1. Nb2AlC MAX phase [P63/mmc], Be on the Al site, site fraction 1/8: HSE12s DOS within ~0.4 eV of EF 0.303 states/eV per atom
2. intermetallic TiTa2W2Mo4(100) [C2/m], film thickness 12.8 Å: HISS work function Φ 4.35 eV
3. intermetallic Nb3Au [Pm-3n]: SG4 DOS within ~0.4 eV of EF 1.158 states/eV per atom
4. KTaO3 (potassium tantalum oxide) [C2/m], neutral O vacancy (site 2 of 3), 30-atom simulation cell: DD-RSH-CAM calculated largest Eg near the Fermi energy 3.831 eV, calculated gap between the highest occupied and lowest unoccupied levels 3.091 eV, total spin magnetic moment of the cell 2 μB; vs experimental value: undoped KTaO3 (Pm-3m): band gap = 3.5 eV (powder, diffuse reflectance)
5. In3B2As4Sb [P1], Ge on the As site (site 2 of 4), site fraction 1/16: hybrid DFT (HSE06) (remark: doubtful: it includes the strain energy of another functional's geometry) substitution energy E_sub 1.38 eV
6. Ba2CrO3F(100) [P4/nmm], film thickness 9.8 Å: DFT (r2SCAN) ionization potential 2.19 eV
7. TaVGe [P-62m], Ti substituting for V, 1 in 9: DFT (PBEsol) substitution energy E_sub -0.29 eV
8. intermetallic Mn5Al8 [R3m], Ni on the Mn site (next to 8 Al and 4 Mn), site fraction 1/10: PET-OMat-S (machine-learned potential) substitution energy E_sub -0.41 eV
9. VNi2Al [Fm-3m], (110) surface, 8.1 Å film: hybrid DFT (HSE06) (remark: doubtful: it includes the strain energy of another functional's geometry) surface energy σ 2.16 J/m²
10. Pd20Te7 (palladium telluride) [R-3], Ni on the Pd site (site 3 of 4), site fraction 1/20: DFT (PBEsol) DOS within ~0.4 eV of EF 0.464 states/eV per atom
11. ZnIn4P4S(11-20) [R3m], film thickness 8.2 Å: PBEsol+U calculated lowest direct band-gap energy E_dir 1.279 eV
12. intermetallic BaNiGa2(001) [Cmcm], film thickness 7.1 Å: DFT (PBEsol) work function Φ 3.44 eV